First-principles data

Task: estimate the r²SCAN+rVV10 result for Sc2ZrTiCo4 [P4/mmm] (remark: doubtful).
Answer: net magnetic moment 0.3 μB per atom

Q: What does RPA@r²SCAN give for CaLaZn [#107] (remark: doubtful: it includes the strain energy of another functional's geometry)?
A: The formation energy is -0.1 eV per atom.

Task: estimate the PBEsol result for Mn5V3 [Cmmm].
Answer: formation energy -0.2 eV per atom

In the lab, unstrained BaTiO3 (Pm-3m) shows a volume of 12.86 Å³/atom (diffraction).
Task: estimate the rigid-ion Morse (force field) result for cubic BaTiO₃ (biaxially strained by -2.4% in the (001) plane).
Answer: volume 13 Å³ per atom

Q: What does PET-OMat-S (machine-learned potential) give for Ti₃MoCo₃Al [#187]?
A: The formation energy is 0.0 eV per atom.

Task: estimate the r2SCAN result for UV₂ [#227] (uniaxial [001] strain of +4.5%, laterally clamped).
Answer: density of states within about 0.2 eV of the Fermi level 1.916 states/eV per atom, energy relative to the unstrained cell 22.27 meV/atom and uniaxial stress, positive in tension 9.378 GPa

Experimentally, Mn2AlB2 (Cmmm) has an ordered moment of 0.71 μB (for Mn, at 1.6 K, by neutron diffraction).
Q: What does v2-sregTM give for Mn₂AlB₂ MAB phase?
A: The density of states within about 0.2 eV of the Fermi level is 0.444 states/eV per atom, the spin polarisation near the Fermi level is 9.70 % and the largest spin moment on one atom is 0.336 μB.

Q: What does PET-OMat-S (machine-learned potential) give for Ti₂Nb₃Ru₅ [#123]?
A: The elastic constant C44 is 75.61 GPa, the Poisson's ratio (Hill average) is 0.349, the longitudinal speed of sound in a polycrystal is 5.789 km/s, the transverse speed of sound in a polycrystal is 2.789 km/s and the elastic Debye temperature is 374.6 K.

Task: estimate the PBEsol result for Ni₃Ag₂Al [#12].
Answer: formation energy -0.1 eV per atom

Q: What does evGW0@r²SCAN give for C₆H₁₆O₁₄ [#2] (at 2 GPa)?
A: The calculated smallest direct gap is 8.699 eV.

Q: What does r²SCAN+D3(BJ) give for ordered TiS₁.₅Te₀.₅ [#156] (at 6 GPa)?
A: The calculated band gap is 0.0 eV.

Task: estimate the r2SCAN result for Ca₂NbN₃ [#15] (biaxially strained by -2% in the (010) plane).
Answer: longest distance from Nb to its first shell of neighbours 2.011 Å and strain normal to the (010) plane 1.329 %

Task: estimate the PBEsol result for In₃Ga₂AlP₆ [#6] ([010]–[100] shear strain: +2.25%).
Answer: hole mass (harmonic mean over directions) 0.211 m_e, energy relative to the unstrained cell 1.864 meV/atom and shear stress 1.173 GPa

Q: What does PET-OMAD-S (machine-learned potential) give for NbRuGe [P-6m2]?
A: The shear modulus (Hill average) is 75.69 GPa, the Young's modulus (Hill average) is 202.5 GPa, the elastic constant C11 is 353.6 GPa, the elastic constant C12 is 202.4 GPa, the elastic constant C13 is 106.8 GPa and the elastic constant C33 is 343.8 GPa.

Q: What does PET-OMAD-S+D3(BJ) (machine-learned potential) give for MgHgZn₂TeSe₃ [#9]?
A: The bulk modulus is 55 GPa.

Task: estimate the HSE06 result for Mo2Ag2CuAl3 [P4mm].
Answer: bulk modulus 147 GPa

Task: estimate the LDA result for PtNiF₂ [#166] (biaxially strained by +1.2% in the (0001) plane).
Answer: net magnetic moment 0.5 μB per atom

Q: What does WC give for Mn₂AuCuN [#123]?
A: The density of states within about 0.4 eV of the Fermi level is 0.575 states/eV per atom, the largest spin moment on one atom is 2.936 μB, the magnetocrystalline anisotropy (positive for an easy axis) is -0.024 meV/atom, the magnetocrystalline anisotropy per volume (positive for an easy axis) is -0.323 MJ/m³ and the orbital moment of the most magnetic element is 0.001 μB.

Q: What does r2SCAN give for MnFeCo₃Ni₃ [#38]?
A: The calculated band gap is 0.0 eV.

Q: What does r2SCAN give for Ti6Al2O [P-3m1]?
A: The formation energy is -0.9 eV per atom.

Q: What does RPA@r²SCAN give for Pt₂In [#225] (at 15 GPa)?
A: The enthalpy relative to the P63/mmc structure is 509.9 meV/atom.

Task: estimate the PBEsol result for TiNb₃W₃Al [#146] (+0.75% uniaxial strain parallel to [112̄0]).
Answer: volume 16 Å³ per atom

Task: estimate the r2SCAN result for HfNb₆C₂N₅ [#44] (at 8 GPa).
Answer: longest distance from C to its first shell of neighbours 2.219 Å and change in volume -2.501 %

Q: What does RPA@PBEsol give for Co₂Al [#194] (remark: doubtful: it includes the strain energy of another functional's geometry)?
A: The formation energy is -0.1 eV per atom.

Q: What does r²SCAN+SOC give for V₁₀NbW [#10] (remark: doubtful: it includes the strain energy of another functional's geometry)?
A: The energy relative to the C2/m order is -1.850 meV/atom.

Task: estimate the WC result for FeCoIn [#156] (remark: doubtful: it includes the strain energy of another functional's geometry).
Answer: formation energy 0.2 eV per atom

Q: What does r²SCAN+SOC give for Zr₃Ti₃Sn₂Ga [#189]?
A: The volume is 20 Å³ per atom.

Q: What does rev-vdW-DF2 give for CoAlCl₆ [#5]?
A: The volume is 21 Å³ per atom.

Q: What does PBEsol give for Mn₃FeNi₄ [#123]?
A: The elastic constant C11 is 260.7 GPa, the elastic constant C12 is 79.76 GPa, the elastic constant C13 is 180.0 GPa, the elastic constant C33 is 224.4 GPa, the elastic constant C44 is 124.1 GPa and the Poisson's ratio (Hill average) is 0.340.

Task: estimate the HSE06 result for In₂Ga₂P₂AsSb [#5].
Answer: calculated band gap 0.9 eV

Task: estimate the PBEsol result for Si₄CSn₃ [#8].
Answer: calculated band gap 0.0 eV

As measured, unstrained RhSn2 (I4/mcm) has a volume of 19.37 Å³/atom (diffraction).
Task: estimate the PBEsol result for RhSn2 [I4/mcm] (-1% biaxial strain in the (001) plane).
Answer: volume 19 Å³ per atom